Calculated properties

Ba3IrC [Cmcm] by r2SCAN+rVV10 => density 5.20 g/cm³, cohesive energy 4.55 eV/atom, states at Fermi level 0.565 per eV per atom
Rb2BaCaF6 [P21] by DFT (LDA) => density 4.13 g/cm³
Pb2Rh2K [No. 139] by DFT-PBE => density 8.03 g/cm³, cohesive energy 3.69 eV/atom, states at Fermi level 0.49 per eV per atom
GaP, doped with 10^17.05 cm⁻³ Be, grown at 700 °C with anion share 0.45 and 10^−2 bar of hydrogen, annealed at 500 °C by HSE (33% exact exchange) defect energies in mass action => log10 of the holes per cm³ 17.03, supersaturation -0.612 eV
V2MgBaNa2O8 [No. 164] by DFT (r2SCAN) => calculated least direct gap 4.06 eV
SnGe2S6 [No. 68], (001)-oriented surface by band alignment in G0W0 (on r2SCAN's bands) => ionisation energy by G0W0 at the most stable face 7.02 eV, electron affinity by G0W0 4.65 eV
Ga2YCa [No. 59] by DFT-PBE => volume 25 Å³/atom
Si: the Si(001) surface with 3 O and 2 Si added, structure e4b4a0 by our DFT code (PBEsol) => energy from the start -0.46 eV
ScZnCu3S4 [No. 160] by DFT (r2SCAN) => density 4.48 g/cm³, energy above competing phases 53 meV/atom, cohesive energy 4.13 eV/atom, states at Fermi level 0.10 per eV per atom
Al2Te3 [Cc] by hybrid DFT (HSE06) => calculated least direct gap 2.25 eV; vs experimental value: Al2Te3 (hexagonal, P63mc): band gap = 2.3 eV
SnSe, doped with 10^18.8 cm⁻³ Na, grown at 300 °C with anion share 1 by VASP (PBEsol) (remark: an upper limit) => log10 of the compensating charge per cm³ 12
ThTeO4 [P21/c] by r2SCAN+D4 => density 7.56 g/cm³, energy above competing phases 48 meV/atom
ThCr2Si2-type SrCo2Si2 [I4/mmm], (001) surface, another cut, no spin by DFT (r2SCAN) => surface energy 1.2 J/m2
lanthanum oxide iodide [No. 129] by r2SCAN+D4 => volume 27 Å³/atom; vs experimental value: volume = 26.12 Å³/atom (diffraction)
Ir3Te8 [R-3] by DFT (r2SCAN) => volume 25 Å³/atom
LaBiOS2 [P4/nmm] by r2SCAN+rVV10 => exfoliation energy 35.9 meV/Å², exfoliation energy without the dispersion term 19.3 meV/Å²